Cs3OBr(10-11) in P63/mmc
functional: r2SCAN+rVV10
surface energy per unit area: 0.3 J/m^2

ZnIr4B3 in Pmmm
functional: r²SCAN
V/N: 11 Å³/atom
experiment: volume = 11.44 Å³/atom (diffraction)